We ran r2SCAN meta-GGA on Hf2ReSi2 (P4/mbm) and found that its cell volume per atom is 16.2 Å³/atom.

When 2H-CdI2 is calculated with r2SCAN+rVV10, the cell volume per atom is 35.9 Å³/atom. In experiments on CdI2 (P3m1), the volume is 35.47 Å³/atom (diffraction).

We ran GGA-PBE on CsKP3 (Fmmm) and found that its cell volume per atom is 32.6 Å³/atom.

When Li1 N3 Ti1 (#12) is calculated with r2SCAN meta-GGA, the cell volume per atom is 9.6 Å³/atom.

When Al1 Pt1 Zr1 (#62) is calculated with r2SCAN meta-GGA, the cell volume per atom is 17.7 Å³/atom.

We ran r2SCAN meta-GGA on Ba1 Mg4 Si3 (#123) and found that its cell volume per atom is 22.8 Å³/atom. As measured, Ba1 Mg4 Si3 (P4/mmm) has a volume of 22.90 Å³/atom (293 K, diffraction).

We ran r2SCAN+rVV10 on Cl4 K2 Pd1 (#123) and found that its cell volume per atom is 28.1 Å³/atom. When Cl4 K2 Pd1 (P4/mmm) is measured, the volume is 28.77 Å³/atom (diffraction).

When Ta1 Te6 Zr1 (#2) is calculated with r2SCAN+rVV10, the cell volume per atom is 28.3 Å³/atom.

We ran r2SCAN+D4 on As1 Te4 Y1 (#99) and found that its cell volume per atom is 29.0 Å³/atom.

We ran r2SCAN meta-GGA on Mn1 Si1 (#123) and found that its cell volume per atom is 11.1 Å³/atom. In the lab, Mn1 Si1 (P213) shows a volume of 11.82 Å³/atom (diffraction).

We ran r2SCAN+rVV10 on Al1 Hg1 S2 (#2) and found that its cell volume per atom is 23.9 Å³/atom.

When Br2 Cl1 Cs1 In1 (#139) is calculated with r2SCAN+rVV10, the cell volume per atom is 35.5 Å³/atom.